## Al₃NP₂ (Cmc2₁, orthorhombic)
optB88-vdW results
remark: doubtful: it includes the strain energy of another functional's geometry
energy of mixing from AlN and AlP in the P63mc structure: 114.6 meV/atom

## LaZn (Pm-3m), -1% biaxial strain in the (110) plane
PET-OMat-S (machine-learned potential) results
energy relative to the unstrained cell: 1.426 meV/atom
mean in-plane stress, positive in tension: -0.894 GPa

## B2 GaRh
optB88-vdW results
remark: without LO-TO splitting
highest zone-center phonon: 171 cm-1

## CsCl-type AuZn, +0.8% (001) biaxial strain
PBEsol results
volume: 15.3 Å³/atom
experiment: unstrained AuZn (Pm-3m): volume = 15.58 Å³/atom (diffraction)

## 2H-SiC (P63mc), started as wurtzite
r²SCAN results
calculated band gap: 2.66 eV
experiment: band gap = 3.2 eV (2H)

## α-AlLiO₂
r²SCAN results
calculated band gap: 7.49 eV

## shandite Ni₃S₂Sn₂, +2.4% strain along the [0001] axis, no transverse cell relaxation
PBEsol results
resistivity at 300 K: 53.7 μΩ cm
experiment: unstrained Ni3S2Sn2 (R-3m): resistivity = 40 μΩ cm (polycrystal, 98% dense, 300 K, Linseis LSR3-800)

## half-Heusler AsLiMg, at a pressure of 10 GPa
HSE03 results
calculated band gap: 1.65 eV